Computed values

- cadmium mercury selenide Cd3Hg2Se5 in Cm, Ag-for-Cd substitution (site 2 of 2), 1 in 9: r²SCAN lattice parameter a 7.518 Å, cell parameter along the b axis 21.70 Å, c-axis length 4.334 Å, average distance from the impurity site to the 4 nearest atoms 2.610 Å, relative change in volume per atom -0.757 %
- D022 VPt3 in I4/mmm: PBEsol lattice parameter a 3.837 Å, c-axis length 7.802 Å, density 18.39 g/cm3, average nearest-neighbor distance 2.713 Å, minimum nearest-neighbour distance 2.713 Å [lab value: a = 3.861, c = 7.824 Å (diffraction)]
- hafnium platinum nickel silicide HfPt2NiSi4 in Pm: PBEsol lattice parameter a 5.426 Å, cell parameter along the b axis 3.717 Å, c-axis length 5.836 Å
- SrPF in Cmcm: r²SCAN lattice parameter a 4.191 Å, cell parameter along the b axis 13.92 Å, c-axis length 3.943 Å, density 3.973 g/cm3, average nearest-neighbor distance 2.403 Å, average distance from P to its 2 nearest neighbors 2.264 Å